{"compound": "Al2NP", "space_group": "R3m", "system": "(11-20) surface, 5.2 Å film", "method": "HSE06", "theoretical band gap [eV]": 1.66}
{"compound": "orthorhombic FeNiTlTe₂", "space_group": "F222", "method": "PBEsol", "density of states within about 0.4 eV of the Fermi level [states/eV per atom]": 0.864, "spin polarisation near the Fermi level [%]": -20.31, "largest spin moment on one atom [μB]": 2.197}
{"compound": "hexagonal beryllium selenide", "space_group": "P6₃mc", "system": "neutral selenium-site vacancy, 36-atom simulation cell, -3% equibiaxial strain parallel to (0001)", "method": "PBEsol", "mean outward shift of the defect site's first shell of neighbours [Å]": -0.254, "largest shift of a host atom [Å]": 0.298}
{"compound": "(010)-oriented orthorhombic cesium lead bromide surface", "system": "9.1 Å thick layer", "method": "optB88-vdW", "ionization potential [eV]": 5.82, "expt.": "CsPbBr3 (orthorhombic perovskite, Pnma): ionisation energy 5.3 eV (polycrystalline film, measured in air, photoelectron spectroscopy in air)"}
{"compound": "WMoGeSi3", "space_group": "Amm2", "method": "PET-OMAD-S (machine-learned potential)", "bulk modulus [GPa]": 202}
{"compound": "orthorhombic HfTiV₂O₈", "space_group": "Cmm2", "system": "neutral vanadium-site vacancy (site 2 of 2), 24-atom cell, chemical potentials of the pure elements", "method": "PBEsol", "formation energy [eV]": 6.56}
{"compound": "Cd2PCl", "space_group": "P3m1", "system": "(11-20) surface, 6.5 Å film", "method": "PBEsol", "ionization potential [eV]": 5.43}
{"compound": "zinc-blende aluminum nitride", "system": "neutral aluminum-site vacancy, simulation box of 54 atoms", "method": "HSE06@PBE", "theoretical widest gap near the Fermi level [eV]": 1.954, "theoretical gap between filled and empty levels [eV]": 0.574, "net spin moment of the cell [μB]": 2.999, "largest spin moment on one atom [μB]": 0.225, "expt.": "undoped AlN (zincblende, F-43m): band gap 5.34 eV"}
{"compound": "monoclinic Sn₂SSe₃", "space_group": "C2/m", "system": "ultrathin sheet, 2-layer-thick film", "method": "PET-MAD-S 1.6+D3(BJ) (machine-learned potential)", "cleavage energy [J/m2]": 0.31}
{"compound": "orthorhombic TiNbAl₆", "space_group": "Cmmm", "method": "LDA", "theoretical band gap [eV]": 0.00}
{"compound": "hexagonal BaFe₂Al₉", "space_group": "P6/mmm", "system": "gallium-on-iron substitution, 1-in-4 replacement", "method": "SevenNet-0 (machine-learned potential)", "substitution energy [eV]": 1.94}
{"compound": "(0001)-oriented rhombohedral ferric oxide surface", "space_group": "R-3c", "system": "6.6 Å thick layer", "method": "PBEsol", "work function [eV]": 4.05, "expt.": "Fe2O3 (α, R-3c): work function 5.4 eV (single crystal, (0001) face, polished and annealed)"}
{"compound": "tetragonal Cd₄MnTe₅", "space_group": "I-4", "system": "neutral tellurium-site vacancy (next to 4 Cd), 30-atom cell, chemical potentials of the pure elements", "method": "MACE-MPA-0 (machine-learned potential)", "formation energy [eV]": 2.59}
{"compound": "monoclinic YAl₃N₄", "space_group": "Cm", "system": "carbon-on-nitrogen substitution (site 3 of 8), 12.5% C doping", "method": "PBE", "net spin moment of the cell [μB]": 1, "largest spin moment on one atom [μB]": 0.218}
{"compound": "rhombohedral GeSi₂N₄", "space_group": "R3m", "method": "HSE06", "theoretical widest gap near the Fermi level [eV]": 3.961, "theoretical gap between filled and empty levels [eV]": 3.961}
{"compound": "(11-20)-oriented rhombohedral ZnGePAs surface", "space_group": "R3m", "system": "4.0 Å thick layer", "method": "PET-OMat-S (machine-learned potential)", "surface energy [J/m2]": 0.36}
{"compound": "orthorhombic In₂GaTe₃", "space_group": "Immm", "method": "r2SCAN", "theoretical band gap [eV]": 0.00}
{"compound": "(11-20)-oriented trigonal CdZn₂O₃ surface", "space_group": "P3m1", "system": "5.1 Å thick layer", "method": "PBEsol+D3", "remark": "doubtful: it includes the strain energy of another functional's geometry", "surface energy [J/m2]": 1.24}
{"compound": "rhombohedral Cd₂Zn₂TeSe₃", "space_group": "R3m", "method": "LDA", "density [g/cm³]": 5.819, "mean distance to the nearest neighbour [Å]": 2.505, "lattice constant a [Å]": 4.160, "lattice constant c [Å]": 41.12, "mean distance from Te to its 4 nearest neighbours [Å]": 2.676, "mean distance from Se to its 4 nearest neighbours [Å]": 2.524}
{"compound": "(11-20)-oriented trigonal Mg₂SSe surface", "space_group": "P3m1", "system": "8.3 Å thick layer", "method": "PBE", "electron affinity [eV]": 3.30}
{"compound": "cubic SnGe₃Se₄", "space_group": "Pm-3m", "method": "optB88-vdW", "formation energy [eV/atom]": -0.35}
{"compound": "Ti5CN4", "space_group": "R-3m", "system": "Zr substituting for Ti (site 1 of 3), 20% Zr", "method": "r2SCAN", "density of states within about 0.4 eV of the Fermi level [states/eV per atom]": 0.362}
{"compound": "Sn2SH2", "space_group": "C2/m", "system": "P substituting for S, 1 in 6", "method": "rev-vdW-DF2", "lattice constant a [Å]": 8.718, "lattice constant b [Å]": 7.591, "lattice constant c [Å]": 5.548, "mean distance from the doped site to its 14 nearest neighbours [Å]": 3.098, "change in volume per atom [%]": -2.873}
{"compound": "trigonal Sn₂GeSeTe₂", "space_group": "P3m1", "method": "PBEsol", "lattice constant a [Å]": 4.269, "lattice constant c [Å]": 10.59, "density [g/cm³]": 6.400, "mean distance to the nearest neighbour [Å]": 2.933, "shortest distance between two atoms [Å]": 2.881}
{"compound": "tetragonal Hf₂TiNbO₈", "space_group": "I-4m2", "method": "r2SCAN", "magnetic moment [μB/atom]": 0.08}
{"compound": "(0001)-oriented hexagonal Mo₃InSe₃ surface", "space_group": "P6₃/m", "system": "11.1 Å thick layer", "method": "CHGNet 0.3.0 (machine-learned potential)", "surface energy [J/m2]": 0.55}
{"compound": "(11-20)-oriented rhombohedral RbYS₂ surface", "space_group": "R-3m", "system": "4.1 Å thick layer", "method": "HSE06@PBE", "theoretical band gap [eV]": 4.02, "expt.": "RbYS2 (R-3m): band gap 4.04 eV (doped, band edge in photoluminescence excitation)"}
{"compound": "rhombohedral TlSbPBr", "space_group": "R3m", "method": "PBE", "remark": "doubtful: it includes the strain energy of another functional's geometry", "formation energy [eV/atom]": -0.28}
{"compound": "CaI2", "space_group": "Pnnm", "system": "(001) surface, 6.8 Å film", "method": "LDA", "ionization potential [eV]": 5.84}
{"compound": "tetragonal SiGe₇", "space_group": "P-42m", "system": "neutral silicon-site vacancy, -1.5% biaxial (001) strain, 32-atom supercell, Ge-rich conditions", "method": "PBEsol", "remark": "doubtful: it includes the strain energy of another functional's geometry", "formation energy [eV]": 2.14}
{"compound": "Zr2CS MAX phase", "space_group": "P63/mmc", "system": "neutral H interstitial, 32-atom cell, from the pure elements", "method": "PBEsol", "formation energy [eV]": 0.99}
{"compound": "GaAlAs2", "space_group": "P3m1", "system": "(11-20) surface, 4.0 Å film", "method": "PBE+D4", "ionization potential [eV]": 5.61}